crystal, space group, system, method, remark, result, experimental value
AuLiCs2F6, "I4/mmm, #139", -, DD-r2SCANH, -, theoretical smallest direct gap 6.326 eV, -
Si2CGe, "I-42d, #122", -, HSE06, -, theoretical smallest direct gap 1.169 eV, -
AgCu2PS4, Pmn21, +0.8% biaxial strain in the (001) plane, HSE06, -, theoretical smallest direct gap 2.552 eV, -
HgMgTe2, "Pmn21, #31", at 4 gigapascals, r²SCAN, doubtful: two programs disagree under PBEsol, theoretical smallest direct gap 1.270 eV, -
KRb2I3, "P-3m1, #164", -, HSE06, -, theoretical smallest direct gap 4.803 eV, -
AlInAu2Se4, "I-4, #82", lattice fixed to that of Ag2InAlSe4, HSE06, -, theoretical smallest direct gap 0.451 eV, -
Zn5SSe4, R3m, +1.2% biaxial strain in the (11-20) plane, GGA-PBEsol, -, theoretical smallest direct gap 1.133 eV, "ZnS0.2Se0.8 (P63mc): band gap = 2.84 eV (nanostructure, UV-vis absorption edge)"
ZnCd2BeTe4, "R3m, #160", +2% (0001) biaxial strain, MS0, -, theoretical smallest direct gap 1.310 eV, -
AgHS, Aem2, +1.5% biaxial strain in the (100) plane, HSE06+D3, -, theoretical smallest direct gap 3.647 eV; elastic strain energy 0.038 meV/atom; mean in-plane stress σ_∥ (positive = tensile) 0.234 GPa, -
Mg3RbKGeP4, "P2, #3", +1.2% uniaxial strain parallel to [001], RS-DDH, -, theoretical smallest direct gap 2.271 eV, -
GaB2P3, "P3m1, #156", -, HSE06, -, theoretical smallest direct gap 2.099 eV, -
NaRhS2, P-3m1, "+2% uniaxial strain along [11-20], other dimensions held", TASK, -, theoretical smallest direct gap 1.598 eV, -
Ca3PbS4, P4/mmm, at 6 GPa, HSE06, -, theoretical smallest direct gap 1.523 eV, -
Mg2AsP7, "P1, #1", +1% (001) biaxial strain, HSE06, -, theoretical smallest direct gap 1.263 eV; elastic strain energy 1.445 meV/atom; mean in-plane stress σ_∥ (positive = tensile) 1.137 GPa, -
KCsBr2, "R-3m, #166", at 3 gigapascals, HSE12, -, theoretical smallest direct gap 6.208 eV, -
MoPb3O6, "R-3, #148", -, HSE06, -, theoretical smallest direct gap 2.106 eV, -
Sn3Ti2S4Se6, "P3m1, #156", lattice fixed to that of Hf2Sn3S4Se6, PBEsol0, -, theoretical smallest direct gap 1.120 eV, -
AgTlSe, "P4/nmm, #129", lattice fixed to that of KAgSe, HSE06, -, theoretical smallest direct gap 1.471 eV, -
SnHgCu2S2Se2, "Fmm2, #42", -, B1WC, -, theoretical smallest direct gap 0.544 eV, -
Al4NPAs2, Pm, -, r²SCAN, -, theoretical smallest direct gap 0.166 eV, -
K2LuInO4, P2/m, -, MVS, -, theoretical smallest direct gap 3.471 eV, -
Mg2Pb2S3Se, R3m, -, TPSSh, -, theoretical smallest direct gap 1.942 eV, -
laurite (ruthenium(IV) sulfide), -, at 6 gigapascals, PBE0, -, theoretical smallest direct gap 2.933 eV, RuS2 (Pa-3) at ambient pressure: smallest direct gap = 1.85 eV
MgO2, Pa-3, -2% biaxial strain in the (001) plane, GW (G0W0 from HSE06), -, theoretical smallest direct gap 8.625 eV, "MgO2 (Pa-3): optical gap = 4.41 eV (nanostructure, UV-Vis absorption)"
CsRb2InBr4, P2/m, -, HSE06, -, theoretical smallest direct gap 4.133 eV, -
Sr3BaO4, "Pm-3m, #221", -2% (001) biaxial strain, HISS, -, theoretical smallest direct gap 4.341 eV; elastic strain energy 9.404 meV/atom; mean in-plane stress σ_∥ (positive = tensile) -4.385 GPa, -
Zn2Hg3Te5, "I-4m2, #119", "ε = +2.4% along [001], all other strain components zero", B3PW91, -, theoretical smallest direct gap 0.783 eV, -
Al3AgAs2Te2, "P-4m2, #115", +0.8% (100) biaxial strain, DD-RSH-CAM, -, theoretical smallest direct gap 1.786 eV, -
wurtzite-derived Mg2PN3, -, -0.5% uniaxial strain parallel to [001], LDA, -, theoretical smallest direct gap 4.516 eV, -
MgTe, F-43m, -1% uniaxial strain along [001], LAK, -, theoretical smallest direct gap 3.189 eV, unstrained MgTe (F-43m): band gap = 3.6 eV
Ga2TaNbO8, P2, -, HSEsol+SOC, -, theoretical smallest direct gap 5.075 eV; G_VRH 94.69 GPa; Hill Young's modulus E_H 250.1 GPa; Hill-averaged Poisson ratio 0.321; polycrystalline longitudinal elastic wave velocity v_l 7.036 km s⁻¹; polycrystalline shear wave velocity 3.616 km s⁻¹, -
TaK3SeTe3, "R3m, #160", -, HSE06, -, theoretical smallest direct gap 2.053 eV; hole effective mass (harmonic mean over directions) 0.706 mₑ, -